{"formula": "tetragonal CdB2O4", "sg": "I4/m", "case": "-1.2% strain applied along the [001] axis", "xc": "rev-vdW-DF2", "calculated band gap Eg [eV]": 2.52}
{"formula": "tetragonal Sc5Zn4Al", "sg": "P4/mmm", "xc": "HSE06", "calculated band gap Eg [eV]": 0.00}
{"formula": "tetragonal Sc2Bi2TeSe", "sg": "P4mm", "case": "ε_biax = +2% in the (100) plane, all other strains zero", "xc": "r2SCAN", "mean NN distance [Å]": 2.922, "shortest Te–neighbor distance in the first coordination shell [Å]": 2.907, "largest Te–ligand distance in the first coordination shell [Å]": 3.101}
{"formula": "A15 Nb3Sn", "sg": "Pm-3n", "xc": "r2SCAN", "calculated density [g cm⁻³]": 8.848, "mean NN distance [Å]": 2.730, "lattice parameter a [Å]": 5.304, "average distance from the Nb site to its 14 nearest neighbors [Å]": 3.082, "lab value": "density 8.92 g/cm³, a = 5.29 Å"}
{"formula": "orthorhombic Nb2VNi", "sg": "Ama2", "xc": "OFR2", "density of states within about 0.2 eV of the Fermi energy [states/eV per atom]": 1.343}
{"formula": "tetragonal La2MoO6", "sg": "I-42m", "xc": "rMS-RPBEl", "remark": "doubtful", "directionally averaged hole effective mass (harmonic mean) [mₑ]": 2.313}
{"formula": "tetragonal VMnAl2", "sg": "P4/mmm", "case": "(001)-plane biaxial strain: -1.5%", "xc": "LDA", "orbital contribution to the magnetic moment of the most magnetic element [μB]": 0.033, "E(ε) − E(0) [meV per atom]": 2.894, "direction-averaged in-plane stress σip (positive for tension) [GPa]": -1.716}
{"formula": "tetragonal CoIn3", "sg": "P4_2/mnm", "case": "(100)-plane biaxial strain: +1.6%", "xc": "r2SCAN", "atomic volume [A^3/atom]": 21.0, "lab value": "unstrained CoIn3 (P42/mnm): volume 20.70 Å³/atom (diffraction)"}
{"formula": "monoclinic LiNb3O8", "sg": "P2_1/c", "xc": "r2SCAN", "calculated minimum direct band gap [eV]": 3.641, "lab value": "band gap 3.76 eV (powder, diffuse reflectance)"}
{"formula": "tetragonal MnGaSn", "sg": "I4/mmm", "case": "AFM, alternating (001) planes", "xc": "optB86b-vdW", "remark": "doubtful: it includes the strain energy of another functional's geometry", "ΔE vs. FM start [meV per Mn atom]": 28.24}
{"formula": "orthorhombic BaSrMg2Ag2", "sg": "Fmm2", "xc": "LAK", "density of states within about 0.4 eV of the Fermi energy [states/eV per atom]": 0.619}
{"formula": "tetragonal Pb2CdSnS4", "sg": "P4mm", "case": "(001)-plane biaxial strain: +1.5%", "xc": "PBEsol", "atomic volume [A^3/atom]": 24.5}
{"formula": "Mn2CoSn", "sg": "F-43m", "xc": "PBEsol+SOC", "density of states within about 0.2 eV of the Fermi energy [states/eV per atom]": 1.333, "largest atomic spin magnetic moment [μB]": 3.250, "largest absolute orbital contribution to an atom's magnetic moment [μB]": 0.070}
{"formula": "La3TiSb5", "sg": "P63/mcm", "case": "-1% uniaxial strain along [11-20]", "xc": "r2SCAN", "atomic volume [A^3/atom]": 28.0}
{"formula": "triclinic C9H7P3", "sg": "P-1", "xc": "HSE06+D3", "calculated minimum direct band gap [eV]": 1.958}
{"formula": "tetragonal Pb2Sn2SeS3", "sg": "I4/mmm", "xc": "r2SCAN", "calculated density [g cm⁻³]": 6.511, "mean NN distance [Å]": 2.951, "lattice parameter a [Å]": 5.950, "unit-cell parameter c [Å]": 11.91, "average distance from the Pb site to its 6 nearest neighbors [Å]": 2.977}
{"formula": "tetragonal Ag2AlGaSe4", "sg": "I-4", "xc": "PBEsol", "effective mass of electrons [mₑ]": 0.08}
{"formula": "orthorhombic V3Cu", "sg": "Cmmm", "xc": "MS-B86bl", "atomic volume [A^3/atom]": 12.9}
{"formula": "trigonal Sn2C13Si", "sg": "P3m1", "xc": "LDA", "density of states within about 0.4 eV of the Fermi energy [states/eV per atom]": 0.143}
{"formula": "tetragonal Ni5AuIn2", "sg": "I4/mmm", "xc": "WC", "density of states within about 0.2 eV of the Fermi energy [states/eV per atom]": 0.937, "largest atomic spin magnetic moment [μB]": 0.145}
{"formula": "rhombohedral Ru5CoNi", "sg": "R3m", "xc": "PET-OMat-S (machine-learned potential)", "atomic volume [A^3/atom]": 13.1}
{"formula": "rhombohedral Mg3Be2Se4Te", "sg": "R3m", "xc": "HSE06", "atomic volume [A^3/atom]": 23.7}
{"formula": "rhombohedral CdInPS", "sg": "R3m", "xc": "r2SCAN", "calculated minimum direct band gap [eV]": 1.146}
{"formula": "Tl2SbBi", "sg": "P-4m2", "xc": "PBEsol", "atomic volume [A^3/atom]": 38.5}
{"formula": "monoclinic InAlS2", "sg": "Cm", "case": "lattice fixed to that of InAlSe2", "xc": "sX-LDA", "calculated minimum direct band gap [eV]": 1.866}
{"formula": "trigonal TiV3In2Si2", "sg": "P3m1", "xc": "r2SCAN+D3(BJ)", "density of states within about 0.2 eV of the Fermi energy [states/eV per atom]": 0.472, "spin polarisation in the vicinity of the Fermi level [%]": -2.42, "largest atomic spin magnetic moment [μB]": 0.771}
{"formula": "tetragonal Ca2ZrS2Se2", "sg": "I4/mmm", "xc": "HSE06", "calculated band gap Eg [eV]": 0.59}
{"formula": "Bi4Sb2Se9", "sg": "Cm", "xc": "r2SCAN+D3(BJ)", "calculated band gap Eg [eV]": 0.45}
{"formula": "monoclinic MoP2", "sg": "C2/m", "case": "-2.4% strain applied along the [001] axis", "xc": "HSE06", "density of states within about 0.2 eV of the Fermi energy [states/eV per atom]": 0.152, "E(ε) − E(0) [meV per atom]": 8.484, "uniaxial stress (tension positive) [GPa]": -8.150}
{"formula": "orthorhombic CsKCdPb", "sg": "Ama2", "xc": "HSE06", "calculated band gap Eg [eV]": 0.45}
{"formula": "rhombohedral AlSc7N8", "sg": "R-3m", "xc": "SevenNet-0 (machine-learned potential)", "lowest q = 0 optical phonon frequency ν_opt (minus sign if imaginary) [cm-1]": 72.19}
{"formula": "Mn3N", "sg": "P6322", "case": "+0.8% biaxial strain in the (10-10) plane", "xc": "r2SCAN", "net spin moment [μB/atom]": 2.32}